Simulation summary

tetragonal TiGa (I4$_1$/amd); r²SCAN; average volume per atom: 15.8 A^3/atom
trigonal Li$_9$Si$_2$B$_2$ (P$\bar{3}$m1); GGA-PBE; average volume per atom: 13.4 A^3/atom
trigonal Cs$_2$AgCrCl$_6$ (P$\bar{3}$m1); r²SCAN+rVV10; average volume per atom: 27.6 A^3/atom
monoclinic LaTaO$_3$(TeO$_3$) (P2$_1$/m); GGA-PBE; average volume per atom: 18.5 A^3/atom
orthorhombic RhOF (Pmn2$_1$); r²SCAN; average volume per atom: 11.1 A^3/atom
cubic Ta$_5$Te$_4$S$_4$ (F$\bar{4}$3m); GGA-PBE; average volume per atom: 26.1 A^3/atom
rhombohedral Al$_4$Si$_2$C$_5$ (R$\bar{3}$m), ISPIN = 1; r²SCAN; average volume per atom: 11.0 A^3/atom
orthorhombic Ti$_3$Ru$_2$RhAs$_3$ (Amm2); r²SCAN; average volume per atom: 14.9 A^3/atom
CuAlTe2 (Pna21); r²SCAN; average volume per atom: 27.4 A^3/atom
triclinic WSe$_3$Br$_6$ (P$\bar{1}$); r²SCAN+rVV10; average volume per atom: 30.1 A^3/atom
orthorhombic Ba$_2$CuO$_3$ (Immm); r²SCAN; average volume per atom: 17.0 A^3/atom
ilmenite NaNbO$_3$; GGA-PBE; average volume per atom: 13.3 A^3/atom; vs measured: volume 12.83 Å³/atom (diffraction)
In6W5O24 (P2); r²SCAN; average volume per atom: 12.3 A^3/atom
tetragonal SrRh$_2$Si$_2$ (I4/mmm), ISPIN = 1; r²SCAN; average volume per atom: 18.0 A^3/atom
hexagonal IrPt$_2$B$_2$ (P6$_3$/mmc); r²SCAN; average volume per atom: 12.1 A^3/atom
orthorhombic K$_2$PdBr$_3$Cl (Amm2); r²SCAN+rVV10; average volume per atom: 31.3 A^3/atom